Computed values

When Na2ZnSiO4 (C2221) is calculated with DFT-PBEsol, the average volume per atom is 12.8 Å³ per atom. Experimentally, Na2ZnSiO4 (Pc) has a volume of 12.51 Å³/atom (diffraction).

We ran DFT-PBEsol on Zr4CrN5 (I4/m) and found that its ΔEf is -1.63 eV per atom.

We ran SevenNet-0 (machine-learned potential) on Ca2CoVO6 (P4/mmm) and found that its wavenumber of the lowest-lying optical phonon at the Brillouin zone centre (negative if imaginary) is -191.2 cm-1.

We ran DFT-r2SCAN on Fe (I4/mmm) and found that its average volume per atom is 11.4 Å³ per atom. Measurements on Fe (Im-3m) find a volume of 11.64 Å³/atom (10 K, diffraction).

When CaCuOS (Pmmm) (at 20 GPa) is calculated with DFT-PBE, the unit cell dimension a is 3.212 Å, the cell length b is 4.091 Å, the lattice parameter c is 4.166 Å, the theoretical density is 4.601 g cm⁻³, the mean nearest-neighbour distance is 2.194 Å and the shortest Ca–neighbor distance in the first coordination shell is 2.601 Å.

When Cd4SSeTe2 (Pm) is calculated with SevenNet-0 (machine-learned potential), the Voigt–Reuss–Hill shear modulus is 10.03 GPa, the polycrystalline Young's modulus (Hill) is 27.59 GPa, the νH is 0.375, the longitudinal wave speed cL in a polycrystal is 3.087 km/s, the shear sound speed (polycrystalline) is 1.379 km/s and the θD from elastic constants is 145.7 K.

We ran DFT-PBE on θ-TaN and found that its theoretical density is 14.82 g cm⁻³, its mean nearest-neighbour distance is 2.236 Å, its unit cell dimension a is 2.950 Å, its lattice parameter c is 2.898 Å and its mean Ta-site bond distance (CN = 6) is 2.236 Å. As measured, TaN (P-6m2) has a = 2.925, c = 2.876 Å (δ, WC type, N-deficient, TaN0.80-TaN0.90). As measured, TaN (hexagonal, P-62m) has a density of 14.1 g/cm³ (directly measured, not X-ray density).

We ran DFT-r2SCAN on hexagonal NbB2 and found that its incompressibility is 297 GPa.

We ran DFT-PBEsol on BaFe2HfO6 (R3) ((0001)-plane biaxial strain: -3.6%, cell clamped out of plane) and found that its mean nearest-neighbour distance is 1.992 Å, its shortest Ba–neighbor distance in the first coordination shell is 2.543 Å and its longest Ba–neighbour distance in the first coordination sphere is 2.728 Å.

We ran DFT-HSE06 on Sc2AlN3 (P-3m1) ([0001] axis strained uniaxially by +1.2%) and found that its calculated direct band gap is 3.036 eV.

We ran DFT (LDA) on AlB3N3Sb (P3m1) and found that its ΔEf is -0.73 eV per atom.

When CdSn3O4 (Pmm2) (at 4.5 GPa) is calculated with PBE+D3(BJ), the average volume per atom is 15.6 Å³ per atom.